{"compound": "HgK2Se4Si", "space_group": "I-42m, No. 121", "system": "[001] axis strained uniaxially by -1.2%", "method": "M11", "calculated band gap [eV]": 7.2}
{"compound": "Hf4InNb4Sn", "space_group": "Cmmm, No. 65", "method": "HSE12s", "calculated band gap [eV]": 0.0}
{"compound": "CoCuNiTa", "space_group": "Pmmm, No. 47", "method": "r2SCAN meta-GGA", "DOS near EF (about ±0.2 eV) [states/eV per atom]": 1.218, "average Fermi velocity [10⁵ m/s]": 2.000}
{"compound": "AlGaLu2O12W2", "space_group": "P-3, No. 147", "method": "PET-OMAD-S (machine-learned potential)", "bulk elastic modulus [GPa]": 88}
{"compound": "C2MoSiTi2", "space_group": "P63mc, No. 186", "method": "r2SCAN meta-GGA", "lattice constant a [Å]": 3.071, "c-axis lattice parameter [Å]": 17.40, "calculated density [g cm⁻³]": 5.696, "mean nearest-neighbour (NN) spacing [Å]": 2.200}
{"compound": "zinc-blende SiGe", "space_group": "F-43m", "system": "+2% biaxial strain in the (110) plane", "method": "SevenNet-0 (machine-learned potential)", "energy difference ΔE with respect to the unstrained lattice [meV per atom]": 6.692, "average in-plane stress (tensile positive) [GPa]": 2.415}
{"compound": "Ir4Bi4Se3S", "space_group": "R3", "method": "r2SCAN meta-GGA", "E_f [eV/atom]": -0.3}
{"compound": "CsFI", "space_group": "I4/mmm, No. 139", "system": "at the lattice parameters of CsBrF", "method": "HSE06 hybrid DFT", "calculated Eg^dir [eV]": 3.519}
{"compound": "Bi2BrIS2", "space_group": "Pmm2, No. 25", "method": "rev-vdW-DF2", "CBM effective mass [m0]": 0.19}
{"compound": "AuCuHfIn", "space_group": "F-43m, No. 216", "method": "HISS", "calculated band gap [eV]": 0.0}
{"compound": "Ba2CuNTi", "space_group": "P4/mmm, No. 123", "method": "DFT (PBEsol)", "remark": "without LO-TO splitting", "top zone-centre optical mode [cm⁻¹]": 378}
{"compound": "B4PAsSb2", "space_group": "Pmm2", "method": "DFT (PBEsol)", "average volume per atom [Å3/atom]": 15}
{"compound": "CrB-type titanium monoboride", "method": "PET-OMAD-S (machine-learned potential)", "average volume per atom [Å3/atom]": 10, "expt.": "TiB (Pnma): volume 10.67 Å³/atom (diffraction)"}
{"compound": "AlAs2Ga", "space_group": "P3m1, No. 156", "system": "under biaxial strain of +1.5% in the (0001) plane", "method": "r2SCAN0", "calculated band gap [eV]": 2.2}
{"compound": "AlMnSn", "space_group": "P42/mmc, No. 131", "method": "SevenNet-l3i5 (machine-learned potential)", "remark": "without LO-TO splitting", "top zone-centre optical mode [cm⁻¹]": 284}
{"compound": "B2 FeV", "method": "r2SCAN meta-GGA", "remark": "doubtful", "magnetic moment [Bohr magnetons per atom]": 0.4, "expt.": "saturation moment per atom 0.41 μB (saturation magnetisation)"}
{"compound": "Cd4Zn3Te7", "space_group": "R3m", "method": "DFT (PBEsol)", "elastic constant C13 [GPa]": 29.17, "elastic constant C33 [GPa]": 79.63, "elastic constant C44 [GPa]": 14.85, "ν (Hill average)": 0.329, "longitudinal sound speed in the polycrystalline material [km/s]": 3.395, "transverse acoustic velocity vT in polycrystalline form [km/s]": 1.715}
{"compound": "As2Ba", "space_group": "P21/m, No. 11", "method": "MS0", "calculated band gap [eV]": 0.0}
{"compound": "AuIr2", "space_group": "Fd-3m, No. 227", "method": "DFT (PBEsol)", "DOS near EF (about ±0.2 eV) [states/eV per atom]": 1.823, "spin polarization ratio near the Fermi energy [%]": -6.48, "maximum spin magnetic moment on a single atom [μB]": 0.176, "orientationally averaged unscreened plasma frequency [eV]": 4.076, "orientationally averaged ρλ figure of merit [10⁻¹⁶ Ω m²]": 8.239}
{"compound": "HfNb5", "space_group": "C2/m, No. 12", "system": "[100] axis strained uniaxially by -1%", "method": "r2SCAN+SOC", "DOS near EF (about ±0.2 eV) [states/eV per atom]": 1.400}
{"compound": "chalcopyrite copper indium selenide", "space_group": "I-42d, No. 122", "system": "under biaxial strain of +1.6% in the (110) plane", "method": "r2SCAN+rVV10", "average volume per atom [Å3/atom]": 25, "expt.": "unstrained CuInSe2 (I-42d): volume 24.24 Å³/atom (diffraction)"}
{"compound": "erbium orthoaluminate", "space_group": "R-3c, No. 167", "method": "SevenNet-0 (machine-learned potential)", "remark": "without LO-TO splitting", "top zone-centre optical mode [cm⁻¹]": 740}
{"compound": "MgAl2O4", "space_group": "Cmcm", "method": "HSE06+BSE", "refractive index at λ = 589 nm from the Bethe–Salpeter equation": 1.792, "expt.": "MgAl2O4 (spinel, Fd-3m): refractive index 1.723 (at 589 nm)"}
{"compound": "trititanium aluminide", "space_group": "Pmmn, No. 59", "method": "HISS", "calculated band gap [eV]": 0.0, "expt.": "Ti3Al (P63/mmc): band gap 0 eV (metallic, no gap)"}
{"compound": "AlGa2N3", "space_group": "P3m1, No. 156", "system": "[0001] axis strained uniaxially by +2%", "method": "DFT (PBEsol)", "average volume per atom [Å3/atom]": 11}
{"compound": "Ni4SnY", "space_group": "Cmmm, No. 65", "method": "HSE06 hybrid DFT", "lowest Γ-point phonon frequency excluding acoustic modes (imaginary reported as negative) [cm⁻¹]": 81.26}
{"compound": "Ba3Hf2O9Zr", "space_group": "P-3m1, No. 164", "method": "r2SCAN meta-GGA", "average volume per atom [Å3/atom]": 15}
{"compound": "LiS2Sm", "space_group": "R-3m, No. 166", "system": "sheared by +1.12% between the [0001] and [11-20] axes", "method": "HISS", "maximum spin magnetic moment on a single atom [μB]": 4.999}
{"compound": "Br2I2Sn", "space_group": "C2/c, No. 15", "system": "P = 3 GPa", "method": "SevenNet-0+D3(BJ) (machine-learned potential)", "remark": "without LO-TO splitting", "top zone-centre optical mode [cm⁻¹]": 253}
{"compound": "BiCa2O6Sb", "space_group": "R-3, No. 148", "method": "DFT (PBEsol)", "CBM effective mass [m0]": 0.61}
{"compound": "Zn5S3Te2", "space_group": "C2", "system": "-3% uniaxial strain along [010]", "method": "HSE06 hybrid DFT", "remark": "without LO-TO splitting", "top zone-centre optical mode [cm⁻¹]": 308}
{"compound": "Hg3STe2", "space_group": "Imm2, No. 44", "method": "r2SCAN meta-GGA", "average volume per atom [Å3/atom]": 32}